Calculated properties

HSE06 run on TlTaSBr4 (C2) finished: theoretical smallest valence-to-conduction band separation at the same k-point = 2.92 eV
HSE06 run on PbGeTe2 (R3m) finished: theoretical smallest valence-to-conduction band separation at the same k-point = 1.25 eV
HSEsol run on TlGaS2 (I-4m2) finished: theoretical smallest valence-to-conduction band separation at the same k-point = 2.39 eV, density = 6.24 g cm⁻³, decomposition energy (negative if stable) = 60 meV per atom [lab value: TlGaS2 (C2/c): density = 5.72 g/cm³ (single crystal, 293 K); TlGaS2 (monoclinic, C2/c): smallest direct gap = 2.62 eV (single crystal, low temperature, exciton peak plus estimated exciton binding energy, exciton absorption)]
PBE run on chalcopyrite ZnSiP2 (I-42d) finished: theoretical smallest valence-to-conduction band separation at the same k-point = 1.36 eV [lab value: smallest direct gap = 2.96 eV (300 K, electroreflectance)]
HSEsol run on Cs2TiS3 (Cmcm) finished: theoretical smallest valence-to-conduction band separation at the same k-point = 2.18 eV, density = 3.77 g cm⁻³
HSE06 run on NaCaYF6 (P3) finished: theoretical smallest valence-to-conduction band separation at the same k-point = 9.96 eV
HSE06 run on Rb2CaBr4 (I4/mmm) finished: theoretical smallest valence-to-conduction band separation at the same k-point = 5.49 eV
HSE06 run on MgReH9 (R3) finished: theoretical smallest valence-to-conduction band separation at the same k-point = 6.02 eV
HSE06 run on NaSbTe2 (C2/c) finished: theoretical smallest valence-to-conduction band separation at the same k-point = 0.77 eV [lab value: NaSbTe2 (alloy, Fm-3m): band gap = 0.47 eV]
r²SCAN+rVV10 run on Ba3Au4Se4F2 (I-42m) finished: theoretical smallest valence-to-conduction band separation at the same k-point = 1.25 eV
HSE06 run on double perovskite Ca2ScSbO6 finished: theoretical smallest valence-to-conduction band separation at the same k-point = 5.99 eV
HSE06 run on beta-CsSnBr3 finished: theoretical smallest valence-to-conduction band separation at the same k-point = 0.92 eV